First-principles data

## AlMnTe4 (P2/m), two-dimensional structure, 1-layer
mBEEF results
spin polarisation near the Fermi level: 9.96 %
largest spin moment on one atom: 3.447 μB

## Ir2Mg2Sr, (100) thin film, ca. 11 Å thick, in the ordered crystal's own setting
r²SCAN results
work function: 3.76 eV

## Nb2CaO6 (C2/m), neutral vacant Ca site, relative to the pure elements, supercell of 36 atoms
MACE-MPA-0 (machine-learned potential) results
formation energy: 8.81 eV

## Mo3MnV4 (Im-3m)
rMS-RPBEl results
remark: doubtful: it includes the strain energy of another functional's geometry
formation energy: -0.13 eV/atom

## In2S3 (R-3c)
PBEsol results
lattice constant a: 6.573 Å
lattice constant c: 17.61 Å
lab value: a = 6.561, c = 17.57 Å (diffraction)

## Y4Ga2SnGe3 (Cm)
r²SCAN results
bulk modulus: 76 GPa

## cubic FeCsF3, neutral H interstitial, 35-atom supercell
HISS results
net spin moment of the cell: 29 μB
largest spin moment on one atom: 3.637 μB

## HgCd2Te3 (Cc)
DD-RSH-CAM results
calculated widest gap near the Fermi level: 1.110 eV
calculated gap between filled and empty levels: 1.110 eV

## ordered Si0.5Ge0.5 (P6_3mc), neutral vacant Si site (site 1 of 3), supercell of 36 atoms, under germanium-rich conditions
TM results
remark: doubtful: it includes the strain energy of another functional's geometry
formation energy: 2.32 eV

## BaTiP2O8 (P-3)
HSE06 results
median energy of the optical transitions: 11.86 eV

## CoMn2B2 (Cmmm), substitutional Al on the Co site, sublattice concentration 1/6
HSE06 results
substitution energy: -0.01 eV

## Rh3IrCa2 (R-3m)
r²SCAN results
lattice constant a: 5.344 Å
lattice constant c: 12.89 Å
density: 9.082 g/cm³
mean distance to the nearest neighbour: 2.792 Å
mean distance from Ca to its 16 nearest neighbours: 3.152 Å

## GaIn5P4Sb2 (C222), neutral In-on-P antisite defect, relative to the pure elements, supercell of 24 atoms
r²SCAN results
formation energy: 2.10 eV

## MnScSi (Pnma)
HSE06 results
density of states within about 0.4 eV of the Fermi level: 0.402 states/eV per atom
spin polarisation near the Fermi level: -56.83 %
largest spin moment on one atom: 4.104 μB

## K3Na2I5 (Immm), Te substituting for I (next to 4 K and 2 Na), 1 in 15
GW (G₀W₀@r²SCAN) results
calculated gap between filled and empty levels: 2.611 eV

## Al4GaN2P3 (I-4m2), substitutional Pb on the Al site (site 1 of 2), sublattice concentration 1/20
r²SCAN results
lattice constant a: 3.595 Å
lattice constant c: 24.90 Å
mean distance from the doped site to its 2 nearest neighbours: 2.465 Å
change in volume per atom: 2.091 %

## Mg2Hg3CdO6 (P1)
PBEsol results
energy of mixing from Hg2MgO3 and Cd2MgO3 in the Cmc21 structure: -0.773 meV/atom

## BaSr2Cu (R3m), Ca substituting for Sr (site 2 of 2), 1 in 14
r²SCAN results
lattice constant a: 4.444 Å
lattice constant c: 32.56 Å
mean distance from the doped site to its 3 nearest neighbours: 2.963 Å
change in volume per atom: -1.234 %

## CuAg2Co (R3m)
EAM (force field) results
shear modulus (Hill average): 40.35 GPa
Young's modulus (Hill average): 109.4 GPa
elastic constant C11: 193.0 GPa
elastic constant C12: 96.92 GPa
elastic constant C13: 86.54 GPa
elastic constant C33: 207.9 GPa

## Ag4PdMg5, (101) thin film, film thickness ~13 Å, {510}-oriented with respect to the parent cubic axes
r²SCAN results
density of states within about 0.2 eV of the Fermi level: 0.302 states/eV per atom

## Ba6S5Te (C2/m), neutral vacant Ba site (site 2 of 2), relative to the pure elements, supercell of 36 atoms
PBEsol results
formation energy: 6.69 eV

## SnCdAg2Te4 (I-42m), substitutional I on the Te site, sublattice concentration 1/16
BLYP results
remark: doubtful: it includes the strain energy of another functional's geometry
substitution energy: -0.42 eV

## PdFeP (P4/nmm), substitutional As on the P site, sublattice concentration 1/8
MVS results
density of states within about 0.4 eV of the Fermi level: 0.759 states/eV per atom
spin polarisation near the Fermi level: -67.51 %
net spin moment of the cell: 7.677 μB
largest spin moment on one atom: 1.189 μB

## Sc4Ru2ZnGa (R-3m), Sn substituting for Zn, 1 in 4
SG4 results
density of states within about 0.4 eV of the Fermi level: 0.553 states/eV per atom